At the r²SCAN+D3(BJ) level, In3GaSe3S (Cm) (+2% (100) biaxial strain) shows an average electron effective mass of 0.12 m₀.
According to vdW-DF, ZrIr2Au (P4/mmm) (uniaxial strain ε = -1% along [001]) has a density of states within about 0.2 eV of the Fermi energy of 0.755 states/eV per atom and a mean carrier speed at the Fermi energy of 3.461 10⁵ m/s.
According to LAK, Fe3Se4 (C2/m) (-3% uniaxial deformation along [100], cell otherwise fixed) has a total magnetic moment per atom of 0.6 μB per atom. In the lab, unstrained Fe3Se4 (C2/m) shows a saturation moment per atom of 0.09857 μB (experimental value quoted from Adachi 1961).
At the DFT-PBEsol level, Pd2AlGe (P2_1/c) (lattice fixed to that of Pd2AlSn) shows a computed band gap Eg of 0.0 eV.